First-principles data

With GGA-PBEsol, we obtain for HgCuF5 in P-1 a lattice parameter a of 3.793 Å, a lattice parameter b of 5.338 Å and a unit-cell edge length c of 5.474 Å.
With r²SCAN, we obtain for O substituting for F in LiScF4 in I41/a (1 in 16) a lattice parameter a of 4.991 Å, a unit-cell edge length c of 10.03 Å, a d_avg (doped site to nearest atom) of 1.923 Å and a change in average atomic volume of 0.601 %.
Calculations on Au at the Cu position (AuCu) (site 2 of 2) in CuAgCo3 in Pm (1 in 8) with GGA-PBEsol yield a lattice parameter a of 2.565 Å, a lattice parameter b of 4.178 Å, a unit-cell edge length c of 11.35 Å, an average distance from the dopant site to its 12 nearest neighbors of 2.589 Å and a change in average atomic volume of 1.305 %.
With GGA-PBEsol, we obtain for CoFeMn14 in P4/mmm (remark: doubtful) a lattice parameter a of 4.942 Å and a unit-cell edge length c of 6.882 Å.
With r²SCAN, we obtain for Al3InP2As2 in R3m a lattice parameter a of 4.019 Å and a unit-cell edge length c of 78.77 Å.
With GGA-PBEsol, we obtain for GaNiCoTi in F-43m a lattice parameter a of 5.782 Å, a density of 8.084 g cm⁻³, an avg. NN distance r_NN of 2.504 Å and a minimum nearest-neighbour distance of 2.504 Å.
With GGA-PBEsol, we obtain for Pb at the Ti position (PbTi) (site 2 of 2) in In2Ti3Se6 in C2/m (1 in 9) a lattice parameter a of 6.324 Å, a lattice parameter b of 10.98 Å, a unit-cell edge length c of 7.753 Å, an average distance from the dopant site to its 6 nearest neighbors of 2.860 Å and a change in average atomic volume of 3.329 %.
With r²SCAN+D3(BJ), we obtain for Pd substituting for Nb (site 2 of 2) in NbSe2 in P63/mmc (1 in 16) a lattice parameter a of 3.464 Å, a unit-cell edge length c of 25.20 Å, an average distance from the dopant site to its 6 nearest neighbors of 2.645 Å and a change in average atomic volume of 0.419 %.
Calculations on TiSi2 in C2/c with r²SCAN yield a lattice parameter a of 3.529 Å, a lattice parameter b of 13.52 Å and a unit-cell edge length c of 3.563 Å.
Calculations on Hf at the La position (HfLa) in FeLaO3 perovskite in Pnma (1 in 8) with r²SCAN yield a lattice parameter a of 5.627 Å, a lattice parameter b of 7.851 Å, a unit-cell edge length c of 5.508 Å, an average distance from the dopant site to its 12 nearest neighbors of 2.607 Å and a change in average atomic volume of -1.038 %.
With r²SCAN, we obtain for Fe substituting for Ru (site 1 of 2) in Ba4LaRu3O12 in R-3m (1 in 6) (remark: not the ground state; doubtful: the run may have ended in a false, metastable or unconverged electronic or spin state) a lattice parameter a of 5.902 Å, a unit-cell edge length c of 30.13 Å, an average distance from the dopant site to its 6 nearest neighbors of 1.912 Å and a change in average atomic volume of -0.281 %.
Calculations on C1b RhMnSb with r²SCAN yield a lattice parameter a of 6.101 Å, a density of 8.177 g cm⁻³, an avg. NN distance r_NN of 2.642 Å and a minimum nearest-neighbour distance of 2.642 Å. Experimentally, it has a = 6.145 Å (diffraction).
With r²SCAN, we obtain for CoAlSi in P21/m a lattice parameter a of 4.543 Å, a lattice parameter b of 3.863 Å and a unit-cell edge length c of 4.833 Å.
With HSE, we obtain for ordered ZnSe0.25Te0.75 in Pmm2 a lattice parameter a of 4.270 Å, a lattice parameter b of 8.553 Å and a unit-cell edge length c of 6.019 Å.
With r²SCAN, we obtain for Te substituting for P (site 4 of 6) in In7P6Sb in P1 (1 in 12) a lattice parameter a of 4.305 Å, a lattice parameter b of 7.406 Å, a unit-cell edge length c of 12.87 Å, an average distance from the dopant site to its 4 nearest neighbors of 2.892 Å and a change in average atomic volume of 3.622 %.
With r²SCAN, we obtain for In at the Ga position (InGa) (3-fold site) in Ga6Mg2Ba in Immm (1 in 24) a lattice parameter a of 4.346 Å, a lattice parameter b of 7.716 Å, a unit-cell edge length c of 12.02 Å, an average distance from the dopant site to its 3 nearest neighbors of 2.640 Å and a change in average atomic volume of 1.678 %.
With r²SCAN, we obtain for AuCo3N in Pm-3m a lattice parameter a of 3.823 Å.
With r²SCAN, we obtain for Lu substituting for Ir in Nb3Ir in Pm-3n (25% Lu) a lattice parameter a of 5.207 Å, an average distance from the dopant site to its 12 nearest neighbors of 2.983 Å and a change in average atomic volume of 3.418 %.
Calculations on C at the As position (CAs) (site 1 of 2) in ordered NbAs0.25P0.75 in Cm (1 in 4) with r²SCAN yield a lattice parameter a of 15.22 Å, a lattice parameter b of 3.346 Å, a unit-cell edge length c of 11.94 Å, an average distance from the dopant site to its 6 nearest neighbors of 2.407 Å and a change in average atomic volume of -2.207 %.
Calculations on CoNiInSb in Pmma with GGA-PBEsol yield a lattice parameter a of 4.977 Å, a lattice parameter b of 3.951 Å and a unit-cell edge length c of 6.806 Å.
With r²SCAN, we obtain for Co2WTiSi4 in P2/m a lattice parameter a of 5.091 Å, a lattice parameter b of 2.834 Å, a unit-cell edge length c of 7.189 Å, a density of 7.394 g cm⁻³, an avg. NN distance r_NN of 2.387 Å and an average distance from Co to its 6 nearest neighbors of 2.373 Å.
With r²SCAN, we obtain for Cl at the Te position (ClTe) in SnZnAg2S3Te in P1 (1 in 5) a lattice parameter a of 5.680 Å, a lattice parameter b of 5.670 Å, a unit-cell edge length c of 7.245 Å, an average distance from the dopant site to its 4 nearest neighbors of 2.820 Å and a change in average atomic volume of -0.844 %.
Calculations on Pd at the Rh position (PdRh) in RhIr4 in C2/m (1 in 6) with r²SCAN yield a lattice parameter a of 8.583 Å, a lattice parameter b of 3.836 Å, a unit-cell edge length c of 6.068 Å, an average distance from the dopant site to its 12 nearest neighbors of 2.733 Å and a change in average atomic volume of 0.240 %.
Calculations on Mo at the Co position (MoCo) in ZrCo2Si2 in I4/mmm (1 in 10) with r²SCAN yield a lattice parameter a of 3.757 Å, a unit-cell edge length c of 9.690 Å, an average distance from the dopant site to its 4 nearest neighbors of 2.375 Å and a change in average atomic volume of 3.011 %.